Computed values

At the HSEsol level, CdCO3 in R-3c, no. 167 (on the lattice of MnCO3) shows a computed E_g of 5.22 eV.
According to HSE06, Si4C3Ge in P63mc (-4.5% uniaxial strain along [0001], other dimensions held) has a computed lowest direct bandgap of 0.342 eV.
In experiments on InAg3 (Pm-3m), the volume is 17.79 Å³/atom (diffraction). According to PBEsol, InAg3 in Cmmm, no. 65 has a mean atomic volume of 18.4 Å3/atom.
According to RPBE, Nb2AsP in Imm2, no. 44 (+0.75% uniaxial strain along [001]) (remark: doubtful) has an electronic density of states near the Fermi level (within about 0.2 eV) of 0.176 states/eV per atom.
As measured, Co (Fm-3m) has a C11 of 225 GPa (298 K), a C12 of 160 GPa (298 K) and a C44 of 92 GPa (298 K). According to PBEsol, Co in Fm-3m has an electronic density of states near the Fermi level (within about 0.2 eV) of 1.137 states/eV per atom, an avg. Fermi velocity v_F of 3.766 10⁵ m/s, a spin polarization near the Fermi level of -73.07 %, a c11 of 327.1 GPa, a c12 of 196.0 GPa and a c44 of 160.2 GPa.
At the LDA level, NbTa4N5 in P-6m2, no. 187 shows an electronic density of states near the Fermi level (within about 0.2 eV) of 0.051 states/eV per atom.
At the PBEsol level, wurtzite GaAs (-1.5% biaxial strain in the (0001) plane) shows a minimum optical phonon frequency ω_min at the Γ point (imaginary modes negative) of 52.35 cm^-1.
According to PBEsol, In2SiGeO7 in Cm has a shortest O–X distance (X in the first shell) of 1.613 Å and a longest O–neighbour distance in the first coordination sphere of 1.761 Å.
At the MACE-MPA-0 (machine-learned potential) level, Cu5YBa2S6 in C2/m, no. 12 shows a heat of formation of -1.11 eV per atom.
At the PW91 level, a 2D form of Mo2SeS3 (+1.6% biaxial strain in its plane) shows an electron affinity of 4.49 eV.
At the PBEsol level, Si2GeSn in P3m1 (-3% biaxial strain in the (0001) plane) shows an electronic density of states near the Fermi level (within about 0.2 eV) of 0.283 states/eV per atom, an elastic strain energy of 17.13 meV per atom and a mean in-plane stress (negative in compression) of -3.699 GPa.
According to PBEsol, AlPNAs in P-6m2 has an electronic density of states near the Fermi level (within about 0.2 eV) of 0.644 states/eV per atom and an avg. Fermi velocity v_F of 4.033 10⁵ m/s.